Computed values

Measurements on WCaSr2O6 (double perovskite, P21/c) find a band gap of 3.51 eV (powder, optical gap quoted from earlier work). According to HSE06@PBE, cubic WCaSr2O6 has a computed lowest direct band-gap energy E_dir of 4.683 eV.
At the HSE06 level, AlInScN3 (space group P-3m1) shows a computed lowest direct band-gap energy E_dir of 2.638 eV.
In the lab, unstrained ScN (rock-salt, Fm-3m) shows a smallest direct gap of 2.1 eV. At the B3LYP level, rock-salt ScN (space group Fm-3m) (-3% biaxial strain in the (001) plane) shows a computed lowest direct band-gap energy E_dir of 2.253 eV.
Experiment gives MgZnO2 (alloy, P63mc) a band gap of 4.5 eV (film). At the HSE06@PBE level, MgZnO2 (space group R3m) (+0.5% biaxial strain in the (0001) plane) shows a computed lowest direct band-gap energy E_dir of 3.328 eV.
At the HSE06@PBE level, ZrSiC2 (space group R3m) shows a computed lowest direct band-gap energy E_dir of 1.817 eV.
According to HSE06@PBE, SnGeSSe (space group P21/m) (-1.5% biaxial strain in the (001) plane) has a computed lowest direct band-gap energy E_dir of 1.292 eV.
At the PBEsol level, Mg5ZnO6 (space group Cmmm) (at 8 GPa) shows a computed lowest direct band-gap energy E_dir of 4.199 eV.
At the PBE level, HgSO4 (space group F-43m) shows a computed lowest direct band-gap energy E_dir of 1.588 eV.
At the mBJ level, Al3PAs2 (space group P3m1) (+1% biaxial strain in the (0001) plane, other dimensions held) shows a computed lowest direct band-gap energy E_dir of 2.832 eV.
Measurements on GaP0.5As0.5 (alloy, F-43m) find a smallest direct gap of 2.04 eV (polycrystal, 1e+17 carriers per cm³, 300 K, electroreflectance). According to GLLB-SC, Ga2PAs (space group Pm) (+2.4% biaxial strain in the (010) plane, other dimensions held) has a computed lowest direct band-gap energy E_dir of 1.450 eV.
In experiments on ZnO (F-43m), the band gap is 3.27 eV (zinc blende). At the PBEsol+D3(BJ) level, ZnO (space group F-43m) shows a computed lowest direct band-gap energy E_dir of 0.613 eV.
According to PBE, SnHfCa2O6 (space group Fm-3m) (on the lattice of Sr2HfSnO6) has a computed lowest direct band-gap energy E_dir of 3.594 eV.
At the HSE06@PBE level, KNaSbNbO6 (space group Pmmm) shows a computed lowest direct band-gap energy E_dir of 3.846 eV.
At the HSE06 level, an ultrathin sheet of InTe shows a computed lowest direct band-gap energy E_dir of 2.054 eV.
According to LDA, AlGaAsSb (space group R3m) (-2% uniaxial strain along [0001]) has a computed lowest direct band-gap energy E_dir of 0.468 eV.
At the HSE06@PBE level, Al4PAs2Sb (space group Pmm2) (+3% biaxial strain in the (001) plane, other dimensions held) shows a computed lowest direct band-gap energy E_dir of 1.524 eV.
According to PBE, Pb2TiSnO6 (space group P4/mmm) (at 4 GPa) has a computed lowest direct band-gap energy E_dir of 2.257 eV.
According to r2SCAN, AuAgF4 (space group I4/mcm) has a computed lowest direct band-gap energy E_dir of 1.109 eV.
At the LDA level, Al3Sc5N8 (space group P-6m2) (P-6m2 order with 25% unlike pairs) shows a computed lowest direct band-gap energy E_dir of 1.584 eV.
At the vdW-DF-cx level, Pb2HfZrO6 (space group R3m) (-1.2% biaxial strain in the (11-20) plane) shows a computed lowest direct band-gap energy E_dir of 2.874 eV.
When ZrO2 (tetragonal, P42/nmc) is measured, the smallest direct gap is 5.87 eV (film, nanostructure, 5 nm layers in Al2O3 nanolaminate, Al2O3 absorption subtracted, optical transmission and reflection). According to r2SCAN+SOC, ZrO2 (space group P42/nmc) (+3% biaxial strain in the (001) plane) has a computed lowest direct band-gap energy E_dir of 4.095 eV.
In the lab, BiI3 (R-3) shows a smallest direct gap of 1.96 eV (single crystal, spectroscopic ellipsometry). At the HSE06 level, BiI3 (space group P-31m) shows a computed lowest direct band-gap energy E_dir of 2.843 eV.
At the HSE06 level, Sc4O3S3 (space group P2/m) (at 8 GPa) shows a computed lowest direct band-gap energy E_dir of 0.771 eV.
According to rev-vdW-DF2, NbBiPb2O6 (space group Pmm2) has a computed lowest direct band-gap energy E_dir of 1.632 eV.
At the HSE06@PBE level, WSeTe (space group P63mc) shows a computed lowest direct band-gap energy E_dir of 1.785 eV.
According to HSE06, ZrTiS4 (space group P-3m1) (+1% biaxial strain in the (0001) plane) (remark: doubtful: the step to a band edge, which was taken from another method's bands, may not hold here) has a computed lowest direct band-gap energy E_dir of 1.020 eV.
According to PW91, MgIn2Se4 (space group Fd-3m) has a computed lowest direct band-gap energy E_dir of 0.747 eV.
At the HSE06@PBE level, Ge6STe5 (space group P1) shows a computed lowest direct band-gap energy E_dir of 0.837 eV.
At the GW (G₀W₀@PBE) level, BiNaSSe (space group R3m) shows a computed lowest direct band-gap energy E_dir of 2.073 eV.
According to AM05, ZrHfSi2O8 (space group I-4m2) has a computed lowest direct band-gap energy E_dir of 5.181 eV.
According to HSE06@PBE, LiNa3S4 (space group P-3m1) (+2.4% biaxial strain in the (0001) plane, other dimensions held) has a computed lowest direct band-gap energy E_dir of 2.506 eV.
According to HSEsol, SnSSe (space group P-3m1) has a computed lowest direct band-gap energy E_dir of 1.593 eV.